Computed values

SnPtSSe$_3$ in Pm, 2D sheet, 1-layer; r2SCAN+rVV10; average electron effective mass 0.48 m0
CdCl$_2$ in R$\bar{3}$m, 2D sheet, 1-layer; r2SCAN+rVV10; calculated bandgap energy 4.66 eV [measured: bulk CdCl2 (R-3m): band gap = 6.4 eV (single crystal, near-normal-incidence reflectance)]
ordered ZnS$_{0.5}$Se$_{0.5}$ in I$\bar{4}$2m, substitutional phosphorus on the sulfur site (PS) (site 2 of 2), 12.5% P substitution; DFT (PBE) (remark: doubtful); M$_{tot}$ per cell 0.331 μB; largest atomic spin magnetic moment 0.070 μB
In$_3$GaSe$_2$S$_2$ in R3m, neutral vacant sulfur site (VS) (site 2 of 2), 32-atom cell, chemical potentials of the pure elements; SevenNet-l3i5+D3(BJ) (machine-learned potential); formation energy E$_f$ 2.00 eV
BiSbSeTe2 in P2/m, sheet, 2 layers; hybrid DFT (HSE06); calculated bandgap energy 0.82 eV
Fe$_4$Ni in C2/m, (100) facet, d$_{slab}$ = 11.5 Å; revPBE; WF 3.63 eV
Ga$_3$NAs$_2$ in Imm2, (100) facet, d$_{slab}$ = 3.8 Å; DFT (PBE); γ$_{surf}$ 0.37 J/m^2
Cd$_2$ZnS$_2$Se in P3m1, (11$\bar{2}$0) facet, d$_{slab}$ = 6.2 Å; DFT (PBE); γ$_{surf}$ 0.30 J/m^2
diamond-cubic Ge in Fd-3m, P substituting for Ge, 3.12% P; DFT (PBE); lattice constant a 5.768 Å; mean dopant-site bond length (CN = 4) 2.463 Å; volume change per atom 0.374 %
fluorite-type AuIn$_2$, substitutional palladium on the gold site (PdAu), 1 out of 8; DFT (r2SCAN) (remark: doubtful); substitutional energy -0.51 eV
fcc Co, (111) facet, d$_{slab}$ = 8.1 Å; WC; WF 5.12 eV [measured: Co (fcc, Fm-3m): work function = 5 eV]
ordered W$_{0.5}$Mo$_{0.5}$S$_2$ in P$\bar{3}$m1; rev-vdW-DF2; calculated largest eigenvalue gap in the neighborhood of the Fermi level 0.772 eV; calculated energy gap between occupied and unoccupied states 0.772 eV [measured: W0.5Mo0.5S2 (alloy, P63/mmc): band gap = 1.4 eV (photoluminescence at ambient conditions)]
LiC in Immm, substitutional boron on the carbon site (BC), 1 out of 16; hybrid DFT (HSE06); calculated energy gap between occupied and unoccupied states 2.194 eV; M$_{tot}$ per cell 1 μB; largest atomic spin magnetic moment 0.375 μB
Al3P2As in P3m1, Te substituting for As, 1 in 4; PET-OMat-S (machine-learned potential); substitutional energy 0.74 eV
WP$_2$ in P$\bar{6}$m2; PET-OMat-S (machine-learned potential); compression modulus 114 GPa [measured: WP2 (Cmc21): bulk modulus = 234 GPa (equation-of-state fit to compression data)]
GaAlN2 in P3m1, neutral Ga-on-Al antisite (site 2 of 3), 48-atom cell, from the pure elements; PET-OMat-S (machine-learned potential); formation energy E$_f$ 1.88 eV
ordered Cs$_{0.5}$K$_{0.5}$Br in P$\bar{3}$m1, (11$\bar{2}$0) facet, d$_{slab}$ = 7.1 Å; vdW-DF2; calculated direct band gap 3.858 eV
Ba2ZrSnO6 in P4/mmm, Sr substituting for Ba, 1 in 6; PW91 (remark: doubtful: it includes the strain energy of another functional's geometry); substitutional energy 0.17 eV
TaNbAsP in Imm2, (010) facet, d$_{slab}$ = 8.5 Å; PET-OMat-S (machine-learned potential); γ$_{surf}$ 2.41 J/m^2
spinel CdCr$_2$Se$_4$; PBE0; calculated largest eigenvalue gap in the neighborhood of the Fermi level 1.976 eV; calculated energy gap between occupied and unoccupied states 1.976 eV; largest atomic spin magnetic moment 3.197 μB [measured: band gap = 1.3 eV (spinel, 298 K, approximate)]
TiP in Fm-3m, neutral Ti vacancy, 32-atom cell, P-rich; DFT (r2SCAN) (remark: doubtful); formation energy E$_f$ 0.15 eV
ordered Zr$_{0.25}$Ti$_{0.75}$Si in Pm, neutral vacant titanium site (VTi) (site 2 of 3), 32 atoms per supercell; DFT (PBE); DOS near E$_F$ (about ±0.4 eV) 0.489 states/eV per atom
GeSi2 in C2/m, (001) surface, 22.5 Å film, hydrogen-capped; MACE-MPA-0 (machine-learned potential); excess energy per unit surface area vs. the bulk and free H$_2$ molecules 0.223 J/m^2
ZrSeTe in P3m1, 2D sheet, 3-layer-thick film; PBE+D3(BJ) (remark: doubtful); WF 4.87 eV